PdAuSe4 (#10) was studied in r2SCAN meta-GGA, where its bulk modulus equals 36 GPa.

Within r2SCAN+U, MgNi4O8 (#166) is found to have a bulk modulus of 127 GPa.

Within r2SCAN+rVV10, Ca4SnSe5 (#12) is found to have a bulk modulus of 54 GPa.

Hf2MnFe (#225) was studied in r2SCAN meta-GGA, where its bulk modulus equals 93 GPa.

La2Ni5Ir5 (Pmmm) was studied in r2SCAN meta-GGA, where its bulk modulus equals 202 GPa.

YbP5 (#11) was studied in r2SCAN meta-GGA, where its bulk modulus equals 52 GPa.

Within r2SCAN meta-GGA, MnRuIrAl (#216) is found to have a bulk modulus of 230 GPa.

FeF3 (iron(III) fluoride) (#221) was studied in r2SCAN+U, where its bulk modulus equals 115 GPa. Experiment gives FeF3 (R-3c) a bulk modulus of 12 GPa (powder, high-pressure energy-dispersive X-ray diffraction).

Within r2SCAN meta-GGA, Ti2Nb6Sn (#12) is found to have a bulk modulus of 152 GPa.

Within r2SCAN meta-GGA, Yb2(C2O4)(HPO3)2·4H2O (P-1) is found to have a bulk modulus of 51 GPa.

Ba3NbP3O (Pnma) was studied in r2SCAN+rVV10, where its bulk modulus equals 46 GPa.

SrCaAuN (#63) was studied in r2SCAN meta-GGA, where its bulk modulus equals 57 GPa.

MgB2C2 (#58) was studied in r2SCAN meta-GGA, where its bulk modulus equals 147 GPa.

Nb5PdAu4 (#123) was studied in r2SCAN meta-GGA, where its bulk modulus equals 194 GPa.

RbPO3 (rubidium metaphosphate) (#14) was studied in r2SCAN meta-GGA, where its bulk modulus equals 29 GPa.

IrAlSi (#31) was studied in r2SCAN meta-GGA, where its bulk modulus equals 201 GPa.

Within r2SCAN+rVV10, C3H5CdNO2S (#19) is found to have a bulk modulus of 36 GPa.

Y2PtIn (#123) was studied in r2SCAN meta-GGA, where its bulk modulus equals 80 GPa.

SrLaRh4 (#216) was studied in r2SCAN meta-GGA, where its bulk modulus equals 132 GPa.

Within r2SCAN meta-GGA, MgPtCu4 (F-43m) is found to have a bulk modulus of 150 GPa.

Sr2EuMoO6 (P21/c) was studied in r2SCAN meta-GGA, where its bulk modulus equals 128 GPa.

Within r2SCAN meta-GGA, Ba3ZnSi3 (#44) is found to have a bulk modulus of 38 GPa.

Within r2SCAN meta-GGA, Ba2MgGa3Al4 (P-4m2) is found to have a bulk modulus of 51 GPa.

Within r2SCAN+rVV10, CuSnTe2 (#10) is found to have a bulk modulus of 42 GPa.